DFT results

Calculations on monoclinic C₉H₁₀AgNO₃ [#4] with r2SCAN+rVV10 yield a cell volume per atom of 9.4 A^3/atom. As measured, C9H10AgNO3 (P21) has a volume of 9.87 Å³/atom (296 K, diffraction).
With r2SCAN shifted to the HSE06 gap, we obtain for tetragonal Sr₄PbO₅ [#79] a long-wavelength refractive index of 2.06, an optical dielectric constant of 4.26, a refractive index at a wavelength of 589 nm of 2.14, a double refraction at long wavelengths of 0.017, a birefringence at 589 nm of 0.032 and an Abbe's number of 18.
Calculations on Ba2PdCu [P21/m] with r²SCAN yield an EFG Vzz (Pd) of 6.36 ×10²¹ V/m², an asymmetry parameter of the electric field gradient at Pd of 0.56, a Pd quadrupolar coupling constant CQ (absolute value) of 102 MHz, a frequency of the uppermost Pd NQR line of 28.9 MHz, an EFG Vzz (Cu) of 4.82 ×10²¹ V/m² and an asymmetry parameter of the electric field gradient at Cu of 0.70.
With r2SCAN+rVV10, we obtain for trigonal NaLiNbBr₆ [#163] a basal-plane hole effective mass of 2.7 m0 and a m*h,∥c of 2.5 m0.
Calculations on Pb3V4O3F19 [Cc] with r2SCAN+U shifted to the HSE06 gap yield an absorption threshold for vertical transitions at α = 1 μm⁻¹ of 5.17 eV, a calculated onset–gap separation (E_onset − E_gap) of 1.79 eV, an absorption threshold for vertical transitions at α = 10 μm⁻¹ of 5.45 eV, a direct absorption coefficient at 589 nm of 0.00 per μm and an ideal PCE at 0.5 μm absorber thickness (direct transitions only) of 0.3 %.
Calculations on PHSF2 [P21/c] with r2SCAN+rVV10 yield a ⟨V_Bader⟩(P) of 5.7 Å3, a ⟨V_Bader⟩(H) of 9.0 Å3, a ⟨V_Bader⟩(S) of 33.8 Å3 and a ⟨V_Bader⟩(F) of 15.2 Å3.
With r2SCAN shifted to the HSE06 gap, we obtain for trigonal LiBaScF₆ [#163] an absorption threshold for vertical transitions at α = 1 μm⁻¹ of 9.46 eV, a calculated onset–gap separation (E_onset − E_gap) of 0.02 eV, an absorption threshold for vertical transitions at α = 10 μm⁻¹ of 9.58 eV, a direct absorption coefficient at 589 nm of 0.00 per μm and an ideal PCE at 0.5 μm absorber thickness (direct transitions only) of 0.0 %.
With r²SCAN, we obtain for tetragonal La₂MgPt₄Zn₃ [#115] a number of 5d electrons per lanthanum atom in filled states of 2.2, a barycentre of the filled part of the La 5d band referenced to the Fermi energy of -2.90 eV, a number of 4f electrons per lanthanum atom in filled states of 0.2, a barycentre of the filled part of the La 4f band referenced to the Fermi energy of -2.29 eV, a number of 5d electrons per platinum atom in filled states of 9.2 and a barycentre of the filled part of the Pt 5d band referenced to the Fermi energy of -3.37 eV.
Calculations on the 121Sb Mössbauer spectrum of monoclinic MnSb2S4 [C2/m] with r2SCAN+rVV10 yield an average isomer shift relative to InSb of -6.34 mm/s.
Calculations on monoclinic Np(HF₂)F₄ [#12] with HSE06 yield a calculated minimum direct band gap of 3.74 eV.
With r2SCAN+rVV10, we obtain for trigonal TlMgScCl₆ [#163] a basal-plane hole effective mass of 1.1 m0 and a m*h,∥c of 0.59 m0.
Calculations on tetragonal MgMnVF₆ [#102] with r2SCAN+U yield a ΔE_hull of 5 meV/atom and a mass density of 3.71 g cm⁻³.
Calculations on triclinic C₁₈H₁₇N₃OS [#2] with r2SCAN+rVV10 yield a mean atoms-in-molecules (AIM) charge on C of 0.14 e, a mean atoms-in-molecules (AIM) charge on H of 0.07 e, a mean atoms-in-molecules (AIM) charge on O of -1.20 e, a mean atoms-in-molecules (AIM) charge on N of -0.95 e and a mean atoms-in-molecules (AIM) charge on S of 0.41 e.
With r2SCAN+rVV10, we obtain for InPuCl4 [C2/c] an E_form of -1.96 eV atom⁻¹.
Calculations on trigonal Rb₂IrAgH₆ [#164] with r2SCAN + SOC yield a r²SCAN energy gap with spin-orbit interaction of 3.05 eV.
With r²SCAN, we obtain for tetragonal SrMgNiGe₂ [#119] a number of 3d electrons per nickel atom in filled states of 9.0, a barycentre of the filled part of the Ni 3d band referenced to the Fermi energy of -1.34 eV, a number of 4s electrons per germanium atom in filled states of 1.6, a barycentre of the filled part of the Ge 4s band referenced to the Fermi energy of -8.53 eV, a number of 4p electrons per germanium atom in filled states of 3.7 and a barycentre of the filled part of the Ge 4p band referenced to the Fermi energy of -2.42 eV.
With HSE06, we obtain for orthorhombic TlCu₂Br₃ [#63] a calculated VBM–CBM gap of 3.17 eV.
With r²SCAN, we obtain for tetragonal MnRh₁₄Cu [#123] a Mn–Rh nearest-neighbor distance of 2.68 Å, a Rh–Cu nearest-neighbor distance of 2.68 Å and a shortest Rh–Rh distance of 2.68 Å.
Calculations on tetragonal CaTi₄O₉ [#85] with r²SCAN yield a second-order elastic constant C11 of 190 GPa, a second-order elastic constant C12 of 4.7 GPa, a second-order elastic constant C13 of 8.3 GPa, a second-order elastic constant C33 of 39.8 GPa, a second-order elastic constant C44 of 28.7 GPa and a second-order elastic constant C66 of 79.2 GPa.
Calculations on cubic MgAl₃ [#221] with r²SCAN yield a CIELAB lightness of 95, a CIELAB red-green coordinate a* of -1, a b* value of -1 and a CIE 1976 a,b chroma of 1.
With r²SCAN, we obtain for orthorhombic LiPdGaO₄ [#74] an electron effective mass along [001] of 0.73 m0, an electron effective mass along the b axis of 0.82 m0 and an effective electron mass in the a direction of 0.84 m0.
With r²SCAN, we obtain for hexagonal CaPt₂B [#180] a DOS(EF) (with SOC) of 0.41 per eV per atom and an E_coh (SOC) of 5.48 eV atom⁻¹.
With r2SCAN+rVV10, we obtain for Ba4PuS6 [R-3c] a sulfur 3p band centre (filled states only, valence band top at zero) of -1.54 eV.
With r²SCAN, we obtain for tetragonal LaMg₂Pd₉ [#123] a wavelength of the dip in R(λ) of 600 nm and a reflectance at the local minimum of the reflection spectrum of 48 %.